Calculated properties

Ta4Pt (space group I4/m)
functional: HSE
energy of formation: -0.35 eV/atom

C2GeSn3 (space group #44)
functional: r²SCAN
volume: 19.6 Å³/atom

CdF6Pt (space group #148)
functional: r²SCAN
remark: without LO-TO splitting
top optical phonon: 613 cm-1

Ba2CaSrTe4 (space group #10)
functional: GGA-PBEsol
hole mass (harmonic mean over directions): 0.344 m_e
shear modulus (Hill average): 19.91 GPa
Young's modulus (Hill average): 50.17 GPa
Poisson's ratio (Hill average): 0.260
longitudinal speed of sound in a polycrystal: 3.488 km/s

Y3As2Bi (space group P-3m1)
functional: GGA-PBEsol
lowest optical phonon at the zone centre (negative if imaginary): 83.78 cm⁻¹

Cd4HgSe5 (space group #160)
functional: r²SCAN
volume: 29.0 Å³/atom

In3Ga2AlAs6 (space group C222)
functional: GGA-PBEsol
elastic Debye temperature: 281.7 K

CSi7Sn2 (space group #160)
functional: GGA-PBEsol
remark: without LO-TO splitting
top optical phonon: 715 cm-1

AlCu2InNb8 (space group #89)
functional: r2SCAN-L
volume: 17.4 Å³/atom

AlPOS3 (space group P1)
functional: MACE-MPA-0 (machine-learned potential)
energy of formation: -1.04 eV/atom

Ba2IrNiO6 (space group Fm-3m), +3% biaxial strain in the (001) plane, other dimensions held
functional: PET-OMat-S (machine-learned potential)
energy relative to the unstrained cell: 19.59 meV/atom
mean in-plane stress, positive in tension: 7.002 GPa

BaCaTe2 (space group #123), fixed SrCaTe2 cell
functional: M11
calculated smallest direct gap: 6.420 eV

F (space group #176)
functional: rVV10
remark: without LO-TO splitting
top optical phonon: 950 cm-1

MoPt2Au2 (space group P-3m1), +1% uniaxial strain along [1-100]
functional: GGA-PBEsol
lowest optical phonon at the zone centre (negative if imaginary): 32.72 cm⁻¹

MgLi2SiTe4 (space group I-42m)
functional: optB88-vdW
lowest optical phonon at the zone centre (negative if imaginary): 49.08 cm⁻¹

AlAs2GaIn3Sb3 (space group #8)
functional: HSE
calculated band gap: 0.57 eV

Al3AsGa3Sb5 (space group #156)
functional: WC
remark: doubtful: it includes the strain energy of another functional's geometry
energy of formation: -0.16 eV/atom

zinc-blende BeO, (110) biaxial strain, ε = +1%
functional: MS-B86bl
energy relative to the unstrained cell: 2.015 meV/atom
mean in-plane stress, positive in tension: 4.936 GPa

Al5AsSb4 (space group #44)
functional: GGA-PBEsol
remark: without LO-TO splitting
top optical phonon: 337 cm-1

C6Ta2TiV3 (space group #99)
functional: AM05
remark: doubtful: it includes the strain energy of another functional's geometry
energy of formation: -0.57 eV/atom

K4O6SSe (space group #156), (0001) biaxial strain, ε = -2%
functional: r2SCAN+D3(BJ)
calculated band gap: 4.85 eV

AgAl (space group #59)
functional: GGA-PBEsol
volume: 16.1 Å³/atom
lab value: AgAl (R-3m): volume = 17.18 Å³/atom (diffraction)

ScPtPdIn (space group F-43m), -3.6% biaxial strain in the (111) plane
functional: r²SCAN
density of states within about 0.2 eV of the Fermi level: 0.437 states/eV per atom
mean Fermi velocity: 7.101 10⁵ m/s
energy relative to the unstrained cell: 38.80 meV/atom
mean in-plane stress, positive in tension: -10.04 GPa

BIn4Sb5 (space group #44)
functional: PET-OMAD-S (machine-learned potential)
elastic Debye temperature: 203.2 K